First-principles data

copper indium selenide (CuInSe2) (R-3m, no. 166) was studied in HSE06, where its DOS within ~0.4 eV of E_F equals 0.313 states/eV per atom.

ordered Hf0.8Ti0.2SeTe (P3m1, no. 156) (-0.75% uniaxial strain along [1-100]) was studied in r2SCAN+rVV10, where its DOS within ~0.4 eV of E_F equals 0.262 states/eV per atom, its strain energy equals 0.393 meV per atom and its uniaxial stress (tension positive) equals -0.614 GPa.

Co4Ge4Ta3 (Immm, no. 71) was studied in PBEsol, where its DOS within ~0.4 eV of E_F equals 0.592 states/eV per atom.

Co7Fe2Pt3 (Cm, no. 8) (-2% biaxial strain in the (001) plane) was studied in HSE12s, where its DOS within ~0.4 eV of E_F equals 0.277 states/eV per atom, its spin polarization near the Fermi level equals -27.05 % and its maximum local spin moment equals 3.547 μ_B.

NpSi2 (C2/c) (+4.5% biaxial strain in the (001) plane, other dimensions held) was studied in HSE06, where its DOS within ~0.4 eV of E_F equals 0.483 states/eV per atom.

Within PBEsol, Co13Pd2 (P-1, no. 2) is found to have a DOS within ~0.4 eV of E_F of 1.073 states/eV per atom, a spin polarization near the Fermi level of -62.25 % and a maximum local spin moment of 1.724 μ_B.

Within r2SCAN+SOC, Pt5Zn3 (Pbam, no. 55) is found to have a DOS within ~0.4 eV of E_F of 0.508 states/eV per atom.

Within r2SCAN, ZrTi6Sn4 (R-3m) (+2% biaxial strain in the (0001) plane) is found to have a DOS within ~0.4 eV of E_F of 1.011 states/eV per atom, a strain energy of 10.41 meV per atom and a ⟨σ_∥⟩ (tension positive) of 4.282 GPa.

ordered Hf1.5Ti1.5Ni2Zn (I4/mmm, no. 139) (I4/mmm order with 100% unlike pairs) was studied in OFR2, where its DOS within ~0.4 eV of E_F equals 1.136 states/eV per atom.

Within TM, Ru6Al5Si (Cmmm) is found to have a DOS within ~0.4 eV of E_F of 0.663 states/eV per atom.

Within r2SCAN, uranium diantimonide (USb2) (P4/nmm, no. 129) is found to have a DOS within ~0.4 eV of E_F of 0.918 states/eV per atom and a maximum local spin moment of 2.023 μ_B. Measurements on it find an ordered moment of 1.88 μB (for U).

CoPt2 (I41/amd) (spins alternating (110) planes) was studied in PBEsol, where its DOS within ~0.4 eV of E_F equals 1.580 states/eV per atom, its maximum local spin moment equals 1.696 μ_B and its total energy with respect to the ferromagnetically initialised solution equals 193.6 meV per Co atom.

Se4Sn3Te2Zn3 (C2/m, no. 12) was studied in HSE06, where its DOS within ~0.4 eV of E_F equals 0.167 states/eV per atom.

tungsten(IV) selenide (WSe2) (Pmn21, no. 31) (at 8 GPa) was studied in rev-vdW-DF2, where its DOS within ~0.4 eV of E_F equals 0.282 states/eV per atom and its H − H(P-6m2) equals 10.42 meV per atom.

S2Se2Te2Zr3 (P-3m1, no. 164) (P-3m1 order with 0% unlike pairs) was studied in r2SCAN+D3(BJ), where its DOS within ~0.4 eV of E_F equals 0.211 states/eV per atom and its relative energy taking the P3m1 atomic ordering with 33% unlike-species pairs as zero equals -4.860 meV per atom.

O12ReW3 (Im-3m, no. 229) (on the lattice of U3ReO12) was studied in r2SCAN, where its DOS within ~0.4 eV of E_F equals 0.173 states/eV per atom.

Within PBEsol, Co2InNi2U (P-4m2, no. 115) is found to have a DOS within ~0.4 eV of E_F of 1.239 states/eV per atom and a total-energy difference E − E(ordered Imm2) of -3.195 meV per atom.

Within r2SCAN, CdPtSi (Pnma, no. 62) is found to have a DOS within ~0.4 eV of E_F of 0.301 states/eV per atom.

Y6IrS12 (R-3) was studied in r2SCAN, where its DOS within ~0.4 eV of E_F equals 0.614 states/eV per atom and its spin polarization near the Fermi level equals -31.11 %.

Within r2SCAN, Mo2ZnO4 (Fd-3m) (-1.5% uniaxial strain along [110]) is found to have a DOS within ~0.4 eV of E_F of 0.494 states/eV per atom, a strain energy of 0.791 meV per atom and a uniaxial stress (tension positive) of -1.421 GPa.

Within r2SCAN, As2Mg6Mn (P-62c, no. 190) (remark: not the ground state) is found to have a DOS within ~0.4 eV of E_F of 0.429 states/eV per atom, a spin polarization near the Fermi level of -61.78 %, a maximum local spin moment of 4.060 μ_B and a relative energy taking the P-62m atomic ordering with 50% unlike-species pairs as zero of 58.38 meV per atom.

Within r2SCAN+rVV10, MoS8Ti2Zr (P2/m, no. 10) (-0.75% uniaxial strain along [100]) is found to have a DOS within ~0.4 eV of E_F of 0.287 states/eV per atom, a spin polarization near the Fermi level of 34.25 % and a maximum local spin moment of 1.351 μ_B.

Fe5NiPdPt (Immm, no. 71) was studied in r2SCAN, where its DOS within ~0.4 eV of E_F equals 0.701 states/eV per atom, its spin polarization near the Fermi level equals -62.33 % and its maximum local spin moment equals 2.993 μ_B.

Pt2Si2TiW (P21/m, no. 11) was studied in PBEsol, where its DOS within ~0.4 eV of E_F equals 0.615 states/eV per atom.

Within PBEsol, Pb2CdSnTe4 (Cccm) (+1.6% uniaxial strain along [100], other dimensions held) is found to have a DOS within ~0.4 eV of E_F of 0.135 states/eV per atom, a strain energy of 1.746 meV per atom and a uniaxial stress (tension positive) of 1.187 GPa.

Within HSE06, AgCo9Cu2 (P-1, no. 2) is found to have a DOS within ~0.4 eV of E_F of 0.300 states/eV per atom, a spin polarization near the Fermi level of -28.50 % and a maximum local spin moment of 2.221 μ_B.

Al7NiRh2Ru4 (C2/m, no. 12) (at 12 GPa) was studied in PBEsol, where its DOS within ~0.4 eV of E_F equals 0.307 states/eV per atom.

Within LDA+U, VMo2NbO8 (P2/m) is found to have a DOS within ~0.4 eV of E_F of 0.547 states/eV per atom.

Within N12, F2O6PtTe2 (P-3, no. 147) is found to have a DOS within ~0.4 eV of E_F of 0.422 states/eV per atom.

Within GFN1-xTB (tight binding), ZrTi5S8 (Cmmm) (+3% uniaxial strain along [001], other dimensions held) is found to have a DOS within ~0.4 eV of E_F of 3.065 states/eV per atom.

BaO8V3 (C2/m, no. 12) (+2% biaxial strain in the (001) plane, other dimensions held) was studied in PBEsol (remark: doubtful: the average over energy may be far from the value at the Fermi level itself, and can even change the other way), where its DOS within ~0.4 eV of E_F equals 0.306 states/eV per atom.

Al6CrMn8V (I4/mmm, no. 139) was studied in PBEsol (remark: doubtful), where its DOS within ~0.4 eV of E_F equals 0.823 states/eV per atom, its spin polarization near the Fermi level equals -55.27 %, its G_Hill equals 96.72 GPa, its isotropic Young's modulus in the Voigt–Reuss–Hill (VRH) scheme equals 247.0 GPa, its elastic stiffness constant C11 equals 319.6 GPa and its elastic stiffness constant C12 equals 101.4 GPa.